Calculated properties

- orthorhombic GeSiO4 (010) surface [Cmmm], 12.4 Å film: PBEsol (remark: doubtful: it includes the strain energy of another functional's geometry) surface energy per unit area 1.14 J/m2
- ScAlN2 [P4/mmm], neutral Sc-on-Al antisite, 32-atom cell: PBEsol average outward displacement of the defect's nearest neighbors 0.075 Å, maximum host-atom displacement 0.086 Å
- rhombohedral AlCrMnVO6 [R3]: PBE volumetric mass density 4.732 g cm⁻³, average nearest-neighbor distance ⟨dNN⟩ 1.928 Å, lattice constant a 5.014 Å, c-axis length 13.58 Å, mean separation ⟨d⟩ between chromium and its 6 closest neighbors 2.002 Å, mean separation ⟨d⟩ between manganese and its 6 closest neighbors 2.096 Å
- hexagonal titanium aluminide (TiAl) [P-6m2], (11-20)-oriented surface, 7.2 Å film: LDA (remark: doubtful: it includes the strain energy of another functional's geometry) surface energy per unit area 1.73 J/m2
- orthorhombic YScAl2N4 (yttrium scandium aluminum nitride) [Pmmm]: PBEsol directionally averaged hole effective mass (harmonic mean) 0.302 m_e, highest zone-center phonon frequency of the computed cell 719.1 cm⁻¹
- In3Al2As4Sb [Cm], (010) surface, 8.5 Å film: optB88-vdW (remark: doubtful: it includes the strain energy of another functional's geometry) surface energy per unit area 0.64 J/m2
- orthorhombic vanadium(III) oxychloride (VOCl) [Pmmn]: rev-vdW-DF2 average volume per atom 16.2 A^3/atom [experimental value: volume = 16.44 Å³/atom (diffraction)]
- orthorhombic IrSbTe (100) surface [Pca2_1], 9.6 Å film: HSE06@PBE (remark: doubtful: the step to a band edge, which was taken from another method's bands, may not hold here) theoretical minimum direct band gap 0.726 eV
- wurtzite boron phosphide: LDA (remark: doubtful: it includes the strain energy of another functional's geometry) enthalpy of formation -0.44 eV/atom [experimental value: BP (F-43m): formation enthalpy = -115 kJ/mol (give or take 0.024, from β-rhombohedral boron and white phosphorus, at 298 K, by fluorine combustion calorimetry)]
- hexagonal indium monosulfide (InS) [P-6m2], V_In[0] center (site 1 of 2), under +3% of biaxial strain in the (0001) plane, 32-atom cell, In-rich: PET-OMat-S+D3(BJ) (machine-learned potential) E_form 3.02 eV
- B4 zinc oxide: HSE06@PBE theoretical energy gap 2.56 eV [experimental value: band gap = 3.2 eV (bulk)]
- HfTi4N5 [C2/m], O substituting for N (next to 2 Hf and 4 Ti), 1 in 15: r²SCAN electronic density of states near the Fermi level (within about 0.4 eV) 0.409 states/eV per atom
- hexagonal intermetallic CaIn2 [P6_3/mmc]: LDA electronic density of states near the Fermi level (within about 0.2 eV) 0.165 states/eV per atom
- black arsenic: LDA electronic density of states near the Fermi level (within about 0.2 eV) 0.040 states/eV per atom
- hexagonal Nb2Y2N4SeS [P-6m2]: PBEsol lattice constant a 3.654 Å, c-axis length 12.88 Å
- rhombohedral ZnHgSeTe [R3m], Au_Hg center, 25% Au: LDA lattice constant a 4.177 Å, c-axis length 21.27 Å, average distance from the impurity site to the 4 nearest atoms 2.617 Å, relative change in mean atomic volume -2.642 %